LiBaPO4 (P63) was studied in hybrid DFT (HSE06), where its formation energy equals -2.8 eV atom⁻¹.

Li5Cu3O6(O2)2 (C2/m) was studied in DFT (PBE), where its formation energy equals -1.0 eV atom⁻¹.

1T-ZrSe2 (P-3m1, no. 164) was studied in DFT (r2SCAN), where its formation energy equals -1.6 eV atom⁻¹.

Within DFT (r2SCAN), KLaMgMoO6 (F-43m, no. 216) is found to have a formation energy of -2.7 eV atom⁻¹.

Within DFT (r2SCAN), Sc3Al2N4 (P3m1, no. 156) is found to have a formation energy of -1.7 eV atom⁻¹.

Within HSEsol, K2NaTlAs2 (Ibam, no. 72) is found to have a formation energy of -0.4 eV atom⁻¹.

Within DFT (r2SCAN), La2CeO5 (Pnma, no. 62) is found to have a formation energy of -3.6 eV atom⁻¹.

EuLuN2 (P4/mmm, no. 123) was studied in DFT (r2SCAN), where its formation energy equals -1.5 eV atom⁻¹.

Y2ZnFeO6 (P2_1/c, no. 14) was studied in r2SCAN+U, where its formation energy equals -2.7 eV atom⁻¹.

Within r2SCAN+rVV10, LiAg3TiTe4 (P-43m, no. 215) is found to have a formation energy of -0.5 eV atom⁻¹.

Within hybrid DFT (HSE06), B1 BeO is found to have a formation energy of -2.4 eV atom⁻¹. In the lab, BeO (wurtzite, P63mc) shows a formation enthalpy of -609.6 kJ/mol (298 K).

BaSrTiGeO6 (R3m, no. 160) was studied in DFT (r2SCAN), where its formation energy equals -2.9 eV atom⁻¹.

Within DFT (PBEsol), Cs2NaMoF6 (Fm-3m, no. 225) is found to have a formation energy of -2.6 eV atom⁻¹.

Ti7O10 (Cm, no. 8) was studied in r2SCAN+U, where its formation energy equals -3.0 eV atom⁻¹.

Mo2Ni3P (P6_3/mmc, no. 194) was studied in DFT (r2SCAN), where its formation energy equals -0.3 eV atom⁻¹.

Ag2BiNbO6 (R3, no. 146) was studied in DFT (r2SCAN), where its formation energy equals -1.3 eV atom⁻¹.

RhTeCl (P2_1/m, no. 11) was studied in r2SCAN+rVV10, where its formation energy equals -0.7 eV atom⁻¹.

La3WN5 (Amm2, no. 38) was studied in DFT (r2SCAN), where its formation energy equals -1.4 eV atom⁻¹.

VRh2Pd2 (Cmcm, no. 63) was studied in DFT (r2SCAN), where its formation energy equals -0.3 eV atom⁻¹.

Li2HfI6 (R3, no. 146) was studied in r2SCAN+rVV10, where its formation energy equals -1.2 eV atom⁻¹.

CaZrNi2Sb2 (P-4m2, no. 115) was studied in DFT (PBE), where its formation energy equals -0.7 eV atom⁻¹.

Within r2SCAN+U+rVV10, Cs2NaVCl6 (Fm-3m, no. 225) is found to have a formation energy of -2.0 eV atom⁻¹.

Cs2LiLaSb2 (Ibam, no. 72) was studied in DFT (r2SCAN), where its formation energy equals -0.9 eV atom⁻¹.

LBO (LiB3O5) was studied in DFT (r2SCAN), where its formation energy equals -2.6 eV atom⁻¹. Measurements on it find a formation enthalpy of -1113.7 kcal/mol for Li2B6O10 (polycrystal, 298 K, solution calorimetry).

Within DFT (r2SCAN), Sr2TlIn (Fm-3m, no. 225) (non-spin-polarized) is found to have a formation energy of -0.5 eV atom⁻¹.

Within r2SCAN+U, CoSO4 (Cmcm, no. 63) is found to have a formation energy of -1.6 eV atom⁻¹. Experimentally, it has a formation enthalpy of -888 kJ/mol (powder, 298.15 K, calorimetry).

Within r2SCAN+rVV10, Rb2MnCr2Te5 (P3m1, no. 156) is found to have a formation energy of -0.7 eV atom⁻¹.

Zn2GeSe4 (I-4) was studied in HSEsol, where its formation energy equals -0.6 eV atom⁻¹.

CsPdF5 (P2_1, no. 4) was studied in r2SCAN+rVV10, where its formation energy equals -2.1 eV atom⁻¹.

Within DFT (PBE), Cs4ZnO3 (C2/c, no. 15) is found to have a formation energy of -1.2 eV atom⁻¹.

Ti2GeO6 (C2, no. 5) was studied in hybrid DFT (HSE06), where its formation energy equals -2.6 eV atom⁻¹.

Within r2SCAN+rVV10, NdAgSe2 (R-3m, no. 166) is found to have a formation energy of -1.4 eV atom⁻¹.